DFT results

Crystal	Symmetry	Case	observed	Theory	Remark	Result
InGa3C6N12	R3	-	-	PBE+D4	doubtful: it includes the strain energy of another functional's geometry	formation energy per atom 0.0 eV per atom
Si2CGe	P3m1	(11-20) surface, 8.6 Å film	-	PET-OMat-S (machine-learned potential)	-	surface energy γ 0.3 J/m2
ScSb3Te6	Cm	-	-	DFT (LDA)	-	calculated widest DOS gap near the Fermi level E_F 0.252 eV; calculated HOMO-LUMO gap 0.252 eV
CoNi3Si4	-	(100) film, about 8 Å thick (on the ordered crystal's own axes), with Ge for the outermost Si	-	DFT-PBE	-	mean nearest-neighbour distance 2.297 Å; vertical distance between the top and bottom atoms 7.070 Å; d_NN between a substituted site and the rest of the film 2.396 Å
AuCu3OS	R3m	-	-	DFT-PBE	-	lattice parameter a 6.564 Å; cell parameter along the c axis 8.484 Å
Mo3ReS5Te3	Cm	freestanding sheet, 2 monolayers	-	PBE+D3(BJ)	-	mean nearest-neighbour distance 2.471 Å; vertical distance between the top and bottom atoms 10.07 Å; mean interlayer d-spacing 6.410 Å
BN	-	C substitutional on N (CN) in a sheet, sublattice concentration 1/16	-	DFT-PBE	-	electron affinity 4.8 eV
ZrTiO4	C2/m	(100) surface, 10.1 Å film	bulk ZrTiO4 (alloy, Pbcn): band gap = 3.65 eV (diffuse reflectance at room temperature)	DFT-PBEsol	-	calculated E_g 2.0 eV
VNi2	-	slab cut parallel to the (001) plane, thickness ~8 Å, Pt replacing the outermost Ni atoms	-	DFT-PBEsol	-	DOS near E_F (about ±0.2 eV) 1.074 states/eV per atom
ordered WS0.5Se1.5	C2/m	freestanding sheet, 1-layer-thick film	-	PBE+D3(BJ)	doubtful	CBM effective mass 0.48 m_0
TiPdSi2(010) slab	P2_1/m	thickness t = 5.3 Å	-	PET-MAD-S 1.6 (machine-learned potential)	-	surface energy γ 1.3 J/m2
tohdite (HAl5O8)	-	Zn substitutional on Al (ZnAl) (site 1 of 3), sublattice concentration 1/10	-	DFT (r2SCAN)	-	lattice parameter a 5.603 Å; cell parameter along the c axis 8.821 Å; mean distance between the dopant and its 6 nearest neighbours 1.998 Å; volumetric strain based on volume per atom 1.784 %
GaAl4As5	Cm	(010) surface, 4.0 Å film	-	HSE06@PBE	-	electron affinity 3.4 eV
BaAg2S2(11-20) slab	P-3m1	thickness t = 8.8 Å	-	PBE+D3	-	electron affinity 2.7 eV
Ge7Si5	P3m1	B substitutional on Si (BSi) (site 2 of 5), sublattice concentration 1/15	-	TPSS	doubtful: it includes the strain energy of another functional's geometry	ΔE_sub 0.8 eV
GaTeCl	Pnnm	freestanding sheet, 1-layer-thick film	-	DFT (LDA)	-	CBM effective mass 0.30 m_0
Au3Cd2	C2/m	(001) surface, 14.2 Å film	-	DFT-PBEsol	-	work function φ 4.5 eV
T′-La2CuO4	I4/mmm	-	-	MACE-MPA-0 (machine-learned potential)	-	formation energy per atom -2.8 eV per atom
cubic spinel Ge3N4	-	-	-	hybrid DFT (HSE06)	-	calculated widest DOS gap near the Fermi level E_F 3.232 eV; calculated HOMO-LUMO gap 3.232 eV
TaV2Nb3C6	C2/m	-	-	DFT-PBEsol	-	density ρ 8.498 g cm⁻³; mean nearest-neighbour distance 2.137 Å; lattice parameter a 13.40 Å; cell length b 3.087 Å; cell parameter along the c axis 6.144 Å; cell angle beta (conventional cell) 103.0 degrees
TiNb2CN2(10-10) slab	P-3m1	thickness t = 8.1 Å	-	DFT-PBE	-	work function φ 4.0 eV
BiSb3Te6	Cm	freestanding sheet, 1-layer-thick film	-	DFT (LDA)	doubtful	electron affinity 4.0 eV
CdZn2S3	P3m1	As substituting for S (next to 1 Cd and 3 Zn), 8.33% As	-	DFT-PBE	-	lattice parameter a 3.952 Å; cell parameter along the c axis 9.892 Å; mean distance between the dopant and its 4 nearest neighbours 2.497 Å; volumetric strain based on volume per atom 1.096 %
YbMg2SbBi	P3m1	-	-	SevenNet-0 (machine-learned potential)	-	G_H 13.61 GPa; aggregate Young's modulus Y (VRH) 35.70 GPa; stiffness matrix element C11 50.99 GPa; stiffness matrix element C12 25.63 GPa; stiffness matrix element C13 22.39 GPa; stiffness matrix element C33 43.67 GPa
InGa2N3	I-4m2	neutral vacancy on the In sublattice (VIn), calculated in a cell of 30 atoms	-	DFT-PBEsol	-	net μ_spin per cell 3 μB; maximum local spin moment 0.406 μB
ordered Ba0.5Ca0.5Si2(110) slab	C222_1	thickness t = 19.5 Å	-	WC	-	work function φ 2.4 eV
cubic ScB12(001) slab	-	thickness t = 7.4 Å	-	DFT-PBEsol	-	work function φ 5.3 eV
SrSi	-	slab cut parallel to the (100) plane, thickness ~9 Å, Zr replacing the outermost Sr atoms	-	DFT (LDA)	-	work function φ 4.4 eV
CrB	Cmcm	(001) surface, 8.7 Å film	-	DFT-PBEsol	-	mean nearest-neighbour distance 1.933 Å; film thickness (nucleus to nucleus) 7.239 Å; shortest interatomic distance 1.741 Å
CaBiS2F	P4/nmm	freestanding sheet, 1-layer-thick film	-	DFT (LDA)	-	electron affinity 4.5 eV
NiSe	-	slab cut parallel to the (11-20) plane, thickness ~10 Å, Te replacing the outermost Se atoms	-	PBE+D2	-	work function φ 4.5 eV
ordered Ga0.5Al0.5Sb(11-20) slab	R3m	thickness t = 4.4 Å	-	revPBE	-	calculated lowest direct bandgap 1.517 eV